{"formula": "Sc3BO6", "sg": "Pnma", "case": "(121) surface", "xc": "r2SCAN meta-GGA", "E_surf [J m-2]": 1.44}
{"formula": "CsNbTeO6", "sg": "#46", "xc": "HSE06 hybrid DFT", "calculated smallest direct gap [eV]": 4.48, "ρ [g/cm³]": 5.43, "decomposition energy (negative if stable) [meV/atom]": -85}
{"formula": "KTiW6Si14N28", "sg": "#174", "xc": "r²SCAN+rVV10", "formation enthalpy [eV per atom]": -1.19}
{"formula": "Co5O8", "sg": "#164", "xc": "r²SCAN+U+rVV10", "ρ [g/cm³]": 5.66, "decomposition energy (negative if stable) [meV/atom]": 126}
{"formula": "Ag5CuV2O8", "sg": "#1", "xc": "r2SCAN meta-GGA", "modulus of rigidity [GPa]": 16, "elastic modulus [GPa]": 45}
{"formula": "CsZr2Ti4GaSi9Te2", "sg": "#115", "xc": "r²SCAN+rVV10", "magnetic moment per atom [μ_B/atom]": 0.00}
{"formula": "BaScHfAsSe3", "sg": "#62", "xc": "r2SCAN meta-GGA", "ρ [g/cm³]": 6.18, "decomposition energy (negative if stable) [meV/atom]": 51, "E_coh [eV per atom]": 5.06}
{"formula": "Hg3Cd4O6(OH)Cl", "sg": "#12", "xc": "r²SCAN+rVV10", "formation enthalpy [eV per atom]": -0.98}
{"formula": "AgS2O7", "sg": "#15", "xc": "HSE06 hybrid DFT", "calculated smallest direct gap [eV]": 2.53}
{"formula": "Mn7Ge3O20", "sg": "#8", "xc": "r2SCAN meta-GGA", "remark": "the magnetic order is undecided", "largest site-resolved magnetic moment [μ_B]": 2.54, "magnetization [T]": 0.10, "energy gain of the FM state over the most stable alternative spin configuration [meV per magnetic atom]": -18}
{"formula": "cubic ZnIn2S4", "experiment": "volume 21.21 Å³/atom (diffraction)", "xc": "r²SCAN+rVV10", "atomic volume [Å³ per atom]": 21.3}
{"formula": "Ba3WO6", "sg": "Cc", "case": "interstitial O", "xc": "r2SCAN meta-GGA", "O binding energy (one added atom) [eV]": 0.24, "relaxation volume of one O interstitial [Å3]": 12.4, "net cell magnetic moment change ΔM for one added O atom [μ_B]": 0.00}
{"formula": "Y2Ge3S3Br3", "sg": "P-31m", "xc": "r2SCAN meta-GGA", "modulus of rigidity [GPa]": 8, "elastic modulus [GPa]": 21}
{"formula": "GaTaF6", "sg": "#13", "xc": "r²SCAN+rVV10", "bulk modulus B [GPa]": 19}
{"formula": "BaLaSbO", "sg": "#129", "xc": "HSE06 hybrid DFT", "calculated electronic band gap [eV]": 0.55}
{"formula": "Ti3P4", "sg": "#166", "case": "(0001) surface plane", "xc": "r2SCAN meta-GGA", "electron work function [eV]": 5.78}
{"formula": "ReCo8", "sg": "#139", "case": "(100) surface plane", "xc": "r2SCAN meta-GGA", "electron work function [eV]": 4.48}
{"formula": "Y2Ge5", "sg": "#59", "xc": "r2SCAN meta-GGA", "bulk modulus B [GPa]": 80}
{"formula": "RbCdBrCl2", "sg": "P4/mbm", "xc": "HSE06 hybrid DFT", "calculated energy gap including spin-orbit interaction [eV]": 3.12}
{"formula": "Sr16AgAu28", "sg": "#10", "xc": "r²SCAN+rVV10", "formation enthalpy [eV per atom]": -0.71}
{"formula": "Ba3SnIr2O9", "sg": "#194", "xc": "r2SCAN meta-GGA", "formation enthalpy [eV per atom]": -2.01}
{"formula": "ordered Mg0.5Zn0.5HfAl4", "sg": "#119", "xc": "r2SCAN meta-GGA", "ρ [g/cm³]": 5.44, "E_coh [eV per atom]": 3.96, "N(E_F) [per eV per atom]": 0.308}
{"formula": "NdInO3 perovskite", "xc": "r2SCAN meta-GGA", "electronic dielectric constant": 4.40, "min ω_opt(Γ) [cm-1]": 66, "ω_max(Γ) with LO–TO splitting [cm-1]": 625}
{"formula": "BeSc2S4", "sg": "#62", "xc": "the study of doping limits (r²SCAN, against HSE06's band edges)", "Fermi-level limit for hole doping, measured upward from the top of the valence band [eV]": 0.32, "E_C − E_F at the n-type doping limit [eV]": 0.14}